At the PBEsol level, BaSe3 (barium triselenide) (P-421m) shows an atomic volume of 26.9 Å³ per atom. Experiment gives it a volume of 28.15 Å³/atom (diffraction). At the HSE06 level, Zn2STe (P3m1) ((11-20)-plane biaxial strain: +1.2%) shows a calculated band gap of 1.03 eV. In experiments on unstrained ZnS0.5Te0.5 (alloy), the band gap is 2.36 eV. At the optB86b-vdW level, Pd3In (Pm-3m) shows a calculated band gap of 0.00 eV. At the optB88-vdW level, InGaAlBAsN3 (P1) (remark: doubtful: it includes the strain energy of another functional's geometry) shows a ΔE_mix vs. I-4 InGaAlBAs4 and I-4 InGaAlBN4 of 217.7 meV/atom. According to PET-MAD-S 1.6 (machine-learned potential), HfTiZnGa (I-4m2) (remark: without LO-TO splitting) has a top zone-centre optical mode of 260 cm-1. At the r²SCAN level, TiHfGa6 (P4/mmm) shows a density of 8.311 g/cc, a mean nearest-neighbor separation of 2.801 angstrom, a lattice parameter along the a axis of 4.008 angstrom, a lattice constant c of 8.020 angstrom and an avg. NN distance at the Ti site (12 neighbors) of 2.805 angstrom. At the PBEsol level, CaLaZnTaO6 (Cm) shows a static k value of 60.5. According to PBEsol, GdFe2 (F-43m) has a total magnetic moment per atom of 1.01 μB/atom. In the lab, GdFe2 (C15, Fd-3m) shows a saturation moment per atom of 1.12 μB. At the rVV10 level, NbSn3S8 (P-3m1) (at 0.5 GPa) shows an electronic density of states near the Fermi level (within about 0.4 eV) of 0.322 states/eV per atom. At the MACE-MPA-0 (machine-learned potential) level, In3AlNAs3 (Cm) shows a formation enthalpy of -0.18 eV/atom. According to r2SCAN+D3(BJ), MgY2Se4 (R-3m) has a calculated band gap of 1.84 eV. According to r2SCAN+D3(BJ)-ATM, LaZrBiO6 (P312) (remark: without LO-TO splitting) has a top zone-centre optical mode of 629 cm-1.